{"formula": "RbBr", "sg": "R3m", "xc": "LDA", "hole mass (harmonic mean over directions) [m_e]": 1.152}
{"formula": "Chevrel-phase Mo3S4", "case": "at 3 gigapascals", "xc": "PET-MAD-S 1.6 (machine-learned potential)", "volume [Å³/atom]": 18.5, "experimental value": "Mo3S4 (R-3) at ambient pressure: volume 18.99 Å³/atom (diffraction)"}
{"formula": "RbH2I", "sg": "Pmmn", "xc": "r2SCAN+D3(BJ)", "remark": "doubtful: it relaxed to a cell whose proportions differ from the given one's by over 8%", "energy of formation [eV/atom]": -0.94}
{"formula": "PuIn2", "sg": "Fd-3m", "xc": "LDA", "net moment [μB/atom]": 1.92}